Computed values

Rb2SnF6 (space group Fm-3m, cubic); PBE0; calculated Eg: 8.79 eV
LuPaO4 (space group Pmmn, orthorhombic); HSE06; calculated Eg: 4.51 eV
BeIBr (space group Cmc21, orthorhombic); HSE06+D3; calculated minimum direct band gap: 5.58 eV; crystal density: 4.36 g/cm³; decomposition energy (negative if stable): 0 meV/atom
Na3ScF6 (space group R3, rhombohedral); r2SCAN; average volume per atom: 13.4 Å³/atom [experimental value: Na3ScF6 (P21/c): volume 13.20 Å³/atom (diffraction)]
HfB2O5 (space group P4/nbm, tetragonal); r2SCAN; r2SCAN high-frequency relative permittivity: 3.42
LuCuSe2 (space group P3m1, trigonal); r2SCAN+rVV10; calculated minimum direct band gap: 1.74 eV
KW3Se3 (space group P63/m, hexagonal); r2SCAN+rVV10; total magnetic moment per atom: 0.00 μB per atom
HgMoO4 (space group C2/c, monoclinic); r2SCAN; formation enthalpy: -1.58 eV/atom
K3Sr2Bi3Se8 (space group R-3m, rhombohedral); r2SCAN+rVV10; formation enthalpy: -1.29 eV/atom
RbAu5 (space group P6/mmm, hexagonal); r2SCAN; crystal density: 13.49 g/cm³; decomposition energy (negative if stable): -43 meV/atom; cohesive energy: 3.19 eV/atom; Fermi-level density of states: 0.22 per eV per atom
NaGa2PTe2 (space group Amm2, orthorhombic); HSEsol; calculated Eg: 0.72 eV
CsMgI3 (space group P63/mmc, hexagonal); r2SCAN+rVV10; crystal density: 4.46 g/cm³; decomposition energy (negative if stable): -17 meV/atom; cohesive energy: 2.87 eV/atom
LiMn2AsS (space group P4/nmm, tetragonal); r2SCAN; average volume per atom: 19.1 Å³/atom
Rb3Au3Sn2 (space group R-3m, rhombohedral); r2SCAN; crystal density: 5.81 g/cm³; cohesive energy: 2.72 eV/atom; Fermi-level density of states: 0.231 per eV per atom
LaNi5P3 (space group Cmcm, orthorhombic); r2SCAN; formation enthalpy: -0.86 eV/atom
KCu3RuSe4 (space group P2); r2SCAN; maximum atomic magnetic moment μ_max: 1.90 μB; magnetization: 0.00 T; Fermi-level spin polarization magnitude: 0.0 %; energy by which FM order is favored over the best competing order: -24 meV per magnetic atom
NaTlO2 (space group R-3m, rhombohedral); r2SCAN+rVV10; shear modulus G: 46 GPa; E: 119 GPa
As2Te2Se (space group Cm); r2SCAN+D4; crystal density: 4.71 g/cm³; decomposition energy (negative if stable): 62 meV/atom
CeAl3C3 (space group P63/mmc); r2SCAN; crystal density: 4.75 g/cm³; decomposition energy (negative if stable): -37 meV/atom; cohesive energy: 5.72 eV/atom; Fermi-level density of states: 0.17 per eV per atom
SrMnTeO6 (space group P312, trigonal); r2SCAN; average volume per atom: 13.5 Å³/atom
Na12O5Cl2 (space group I4/mmm, tetragonal); r2SCAN+rVV10; average volume per atom: 16.1 Å³/atom
RbCo2GeO6 (space group P312); r2SCAN+rVV10 (remark: the magnetic order is undecided); total magnetic moment per atom: 0.00 μB per atom
Tl4CaBr6 (space group P4/mnc, tetragonal); DD-r2SCANH with spin-orbit coupling; DD-r2SCANH minimum direct gap minus fundamental gap: 0.00 eV
AlNbCl8 (space group Pmmn, orthorhombic); r2SCAN+D4; average volume per atom: 27.8 Å³/atom